Computed values

CuInO2 (P3m1), (11-20) surface, 6.9 Å film | PBEsol | valence band maximum below the vacuum level: 4.68 eV
rhombohedral NbSiC<sub>2</sub> (No. 160), (11-20) facet, 6.4 Å thick | PBEsol | valence band maximum below the vacuum level: 4.16 eV
monoclinic lead sulfite (No. 11), (010) facet, 10.6 Å thick | PBEsol | valence band maximum below the vacuum level: 6.12 eV
tetragonal strontium molybdate, (001) facet, 12.2 Å thick | HSE06@PBE | valence band maximum below the vacuum level: 8.39 eV
monoclinic BiSbSeTe<sub>2</sub> (No. 8), (010) facet, 4.2 Å thick | LAK | valence band maximum below the vacuum level: 4.93 eV
rhombohedral AgBiAsI (No. 160), (11-20) facet, 10.4 Å thick | PBE+D3(BJ) (remark: doubtful: the cells may differ in a second way, such as a distortion that only some of them made, so their differences needn't come from the stated change) | valence band maximum below the vacuum level: 5.12 eV
rhombohedral LiNbS<sub>3</sub> (No. 161), (11-20) facet, 12.6 Å thick | PBE | valence band maximum below the vacuum level: 6.09 eV
rock-salt cadmium sulfide, (001) facet, 5.4 Å thick | vdW-DF2 | valence band maximum below the vacuum level: 5.60 eV; vs expt.: CdS (P63mc): ionisation energy = 7.21 eV
GaSe (P-6m2), sheet, 4 layers | LDA | valence band maximum below the vacuum level: 5.40 eV; vs expt.: GaSe (P-6m2): ionisation energy = 5.4 eV (ultraviolet photoemission in ultrahigh vacuum)
MgSn<sub>3</sub>O<sub>4</sub>, isolated sheet | SCAN (remark: doubtful) | valence band maximum below the vacuum level: 5.63 eV
trigonal Zn<sub>3</sub>S<sub>2</sub>Se (No. 156), (11-20) facet, 3.9 Å thick | PBEsol | valence band maximum below the vacuum level: 5.98 eV
rhombohedral InGaPAs (No. 160), (11-20) facet, 8.3 Å thick | PBEsol | valence band maximum below the vacuum level: 5.06 eV